formula; space group; experimental value; functional; enthalpy of formation [eV atom⁻¹]
L12 TiPd3; Pm-3m; TiPd3 (P63/mmc): formation enthalpy -260 kJ/mol (powder, direct synthesis calorimetry); r2SCAN; -0.64
NH4CdCl3; Pnma; -; r2SCAN+rVV10; -0.95
CaP5; P21/m, No. 11; -; r2SCAN; -0.41
As4S4; C2/c, No. 15; formation enthalpy -33.6 kJ/mol for AsS (at 298 K, by fluorine bomb calorimetry); r2SCAN+D4; -0.16